Calculated properties

Q: What does r²SCAN give for lithium vanadium oxide (Li2VO3) (space group Cc) (remark: doubtful: it includes the strain energy of another functional's geometry)?
A: The ΔHf is -2.5 eV atom⁻¹.

Q: What does MACE-MPA-0 (machine-learned potential) give for tin lead silicide (Sn3Pb4Si3) (space group Cm)?
A: The bulk modulus K is 40 GPa.

Q: What does PBEsol+D3(BJ) give for barium zirconium telluride (BaZrTe6) (space group Amm2) (-1.5% isotropic strain within the (001) plane)?
A: The electronic DOS in a window of about ±0.2 eV centered on the Fermi energy is 0.353 states/eV per atom.

Q: What does SCAN give for niobium manganese boride (NbMnB4) (space group Pmmm) (remark: doubtful: it includes the strain energy of another functional's geometry)?
A: The ΔHf is -0.4 eV atom⁻¹.

Q: What does r²SCAN give for Fe3NiCr2O8 (space group C2/m)?
A: The magnetization M is 0.2 μB per atom.

Task: estimate the EAM (force field) result for L12 Au3Cu (+1.5% isotropic strain within the (001) plane).
Answer: lowest zone-center optical phonon frequency (negative if imaginary) 77.54 1/cm

Task: estimate the GGA-PBEsol result for mercury tin sulfide (HgSn4S5) (space group I4/mmm).
Answer: calculated Eg 0.0 eV

Q: What does r²SCAN give for B3 hafnium mononitride?
A: The electronic DOS in a window of about ±0.2 eV centered on the Fermi energy is 0.302 states/eV per atom and the average vF is 7.783 10⁵ m/s.

Q: What does GGA-PBE give for LaBi2O4Cl (space group P4/mmm) (on the lattice of YBi2O4Cl)?
A: The calculated minimum direct band gap is 1.673 eV.
In experiments on unstrained LaBi2O4Cl (P21/c), the band gap is 2.79 eV (powder, optical absorption edge).

Task: estimate the DFT-LDA result for WMoS4 (space group P-6m2).
Answer: conduction-band effective mass 0.51 mₑ

Q: What does GGA-PBE give for silicon dioxide (space group Cc)?
A: The V/N is 16 Å3/atom.
In the lab, SiO2 (Cc) shows a volume of 14.74 Å³/atom (diffraction).

Task: estimate the WC result for MnCoPt3Pd3 (space group P-4m2).
Answer: electronic DOS in a window of about ±0.2 eV centered on the Fermi energy 1.213 states/eV per atom, spin polarization near EF -26.49 % and highest spin magnetic moment among all atomic sites 3.876 μ_B

Q: What does GGA-PBE give for indium gallium aluminum phosphide (InGa2AlP4) (space group Pm) (-2% uniaxial deformation along [001])?
A: The hole conductivity effective mass (directional harmonic mean) is 0.294 mₑ, the total energy per atom referenced to zero strain is 3.312 meV/atom and the longitudinal stress in uniaxial tension (+) or compression (−) is -2.330 GPa.

Task: estimate the HSE result for GeBi4Te7 (space group P-3m1) (+6.75% shear strain between [11-20] and [1-100]) (remark: doubtful: the step to a band edge, which was taken from another method's bands, may not hold here).
Answer: calculated minimum direct band gap 0.418 eV
As measured, unstrained GeBi4Te7 (P-3m1) has a band gap of 0.21 eV (powder, temperature dependence of resistivity in the intrinsic region).

Q: What does PET-OMat-S (machine-learned potential) give for Al2PAs (space group R3m) (+2.4% isotropic strain within the (0001) plane)?
A: The total energy per atom referenced to zero strain is 12.78 meV/atom and the average in-plane stress (tensile positive) is 3.721 GPa.

Q: What does MACE-MPA-0 (machine-learned potential) give for cubic perovskite barium germanate (at 8 GPa)?
A: The V/N is 12 Å3/atom.

Task: estimate the PBE+U result for yttrium orthoferrite (space group Pm-3m).
Answer: highest spin magnetic moment among all atomic sites 4.385 μ_B

Task: estimate the PET-MAD-S 1.6 (machine-learned potential) result for Mg4As2O9 (space group P-3c1).
Answer: VRH shear modulus G 97.06 GPa, E_Hill 242.7 GPa, stiffness matrix element C11 322.9 GPa, stiffness matrix element C12 113.0 GPa, stiffness matrix element C13 67.00 GPa and stiffness matrix element C33 320.5 GPa

Q: What does r²SCAN give for palladium thallium arsenide (Pd5TlAs) (space group P4/mmm) (+2% strain along the [100] axis, no transverse cell relaxation)?
A: The mean distance to the closest neighbouring atom is 2.619 Å, the min. Pd–1NN distance is 2.502 Å and the largest Pd–ligand distance in the first coordination shell is 2.934 Å.

Task: estimate the HSE03 result for a 2D form of ZrSSe (remark: doubtful).
Answer: IP 6.1 eV

Q: What does rVV10 give for β′-MoO3 (space group P21/c)?
A: The a-axis length is 7.449 Å, the unit cell dimension b is 7.461 Å, the c-axis lattice parameter is 10.54 Å, the density is 4.475 g/cm3, the mean distance to the closest neighbouring atom is 1.775 Å and the interaxial angle β in the conventional cell is 133.2 °.
Experiment gives MoO3 (P21/c) a = 7.425 Å (neutron powder diffraction, on the paper's own axes). Experiment gives MoO3 (orthorhombic layer structure, Pbnm, Pnma) a density of 4.709 g/cm³ (298 K, from lattice parameters).

Q: What does PET-OMAD-S (machine-learned potential) give for Al5InP6 (space group P31m)?
A: The V/N is 21 Å3/atom.

Q: What does PW91 give for tin lead germanide (SnPbGe2) (space group P-4m2) (remark: doubtful)?
A: The electronic DOS in a window of about ±0.2 eV centered on the Fermi energy is 0.095 states/eV per atom.

Q: What does PET-OMat-S (machine-learned potential) give for Ti3Co3Ge2Si (space group P-6) (-1.5% isotropic strain within the (10-10) plane)?
A: The total energy per atom referenced to zero strain is 5.549 meV/atom and the average in-plane stress (tensile positive) is -4.380 GPa.

Task: estimate the GGA-PBE result for manganese cobalt boride (Mn2Co21B6) (space group Fm-3m).
Answer: ΔHf -0.2 eV atom⁻¹

Task: estimate the RPBE result for Li8S3O (space group Pm-3m).
Answer: hole conductivity effective mass (directional harmonic mean) 0.835 mₑ

Task: estimate the GGA-PBEsol result for Co3NiSi8 (space group C2/m).
Answer: V/N 13 Å3/atom

Q: What does PW91 give for tin lanthanum tantalum oxide (Sn2LaTaO6) (space group R-3)?
A: The V/N is 16 Å3/atom.

Q: What does MACE-MPA-0 (machine-learned potential) give for lithium tantalum niobium oxide (Li2TaNbO6) (space group C2/m)?
A: The V/N is 13 Å3/atom.

Q: What does r²SCAN give for dicobalt arsenide (space group P4/nmm)?
A: The density is 8.687 g/cm3, the mean distance to the closest neighbouring atom is 2.299 Å, the a-axis length is 3.571 Å, the c-axis lattice parameter is 5.780 Å and the average first-shell bond length around the Co site is 2.547 Å.
Experiment gives Co2As (phase not stated) a density of 8.28 g/cm³.

Q: What does HSEsol give for GdYN2 (space group P-6m2) (at 10 GPa)?
A: The magnetization M is 1.8 μB per atom.

Q: What does PBE+U give for Ba2MnO3F (space group P4/nmm)?
A: The V/N is 16 Å3/atom.